{"compound": "C14 Laves phase NbFe2", "space_group": "P63/mmc", "method": "HSE06+D3", "Nb spin magnetic moment ms [μB]": 0.51, "Fe spin magnetic moment ms [μB]": 3.02}
{"compound": "cubic gadolinium gallium garnet", "space_group": "Ia3̄d, cubic", "method": "revPBE", "remark": "in its own antiferromagnetic order", "net magnetic moment μ [Bohr magnetons per atom]": 0.00}
{"compound": "Bi2Ge3O9", "space_group": "P63/m", "method": "vdW-DF3-opt2", "formation energy [eV atom⁻¹]": -1.64}
{"compound": "monoclinic Pb₂Nb₂O₃(SeO₃)₄", "space_group": "C2/c, monoclinic", "method": "optB86b-vdW", "formation energy [eV atom⁻¹]": -1.56}
{"compound": "Zn3P2S8", "space_group": "P-4n2", "method": "LDA", "a-axis length [Å]": 7.583, "unit-cell parameter c [Å]": 8.996, "lab value": "a = 7.823, c = 9.053 Å (diffraction)"}
{"compound": "chalcopyrite copper aluminum diselenide", "space_group": "I4̄2d, tetragonal", "method": "revPBE+D3", "a-axis length [Å]": 5.541, "unit-cell parameter c [Å]": 10.945, "lab value": "a = 5.617, c = 10.92 Å (chalcopyrite, 298 K)"}
{"compound": "NaCrSi2O6", "space_group": "C2/c", "method": "r²SCAN+rVV10", "shear modulus of a randomly oriented polycrystal [GPa]": 80.9, "polycrystalline Young's modulus E [GPa]": 202, "isotropic Poisson's ratio": 0.251, "second-order elastic constant C11 [GPa]": 240, "second-order elastic constant C12 [GPa]": 95.6, "second-order elastic constant C13 [GPa]": 62.4}
{"compound": "hexagonal sodium antimonide", "space_group": "P6₃/mmc, hexagonal", "system": "geometry: r2SCAN-rVV10", "method": "DD-RSH-CAM with spin-orbit coupling", "theoretical smallest valence-to-conduction band separation at the same k-point [eV]": 1.18, "lab value": "band gap 1.1 eV (hexagonal, n-type photocathode)"}
{"compound": "rocksalt lead telluride", "method": "r²SCANh", "theoretical smallest valence-to-conduction band separation at the same k-point [eV]": 1.41, "lab value": "smallest direct gap 0.32 eV (rocksalt, 300 K)"}
{"compound": "monoclinic iodine monochloride", "space_group": "P2₁/c, monoclinic", "method": "MS2", "remark": "it relaxed far from the starting structure", "theoretical bandgap [eV]": 2.29}
{"compound": "zinc-blende GaP", "space_group": "F-43m", "method": "r²SCAN0", "second-order elastic constant C33 [GPa]": 152, "second-order elastic constant C44 [GPa]": 77.5, "second-order elastic constant C66 [GPa]": 77.5, "lab value": "C44 70.3 GPa (zincblende, 300 K)"}
{"compound": "double perovskite Ba₂YbTaO₆", "method": "r²SCAN0", "Yb spin magnetic moment ms [μB]": 0.99}
{"compound": "monoclinic rubidium carbonate", "space_group": "P2₁/c, monoclinic", "method": "HSE06+D3", "theoretical smallest valence-to-conduction band separation at the same k-point [eV]": 5.56}
{"compound": "C40 tantalum disilicide", "space_group": "P6₄22, hexagonal", "method": "r²SCAN+D4", "formation energy [eV atom⁻¹]": -0.49, "lab value": "formation enthalpy -28 kcal/mol (approximate value)"}
{"compound": "Sr(N3)2", "space_group": "Fddd", "method": "PBE", "clamped-ion dielectric permittivity ε(∞)": 2.88}
{"compound": "cubic lanthanum hexaboride", "space_group": "Pm3̄m, cubic", "method": "PET-MAD, Reuss's bound at 300 K, on a structure that the potential relaxed and DFT didn't", "compression modulus [GPa]": 131, "lab value": "bulk modulus 170 GPa (single crystal, 200 K, ultrasonic)"}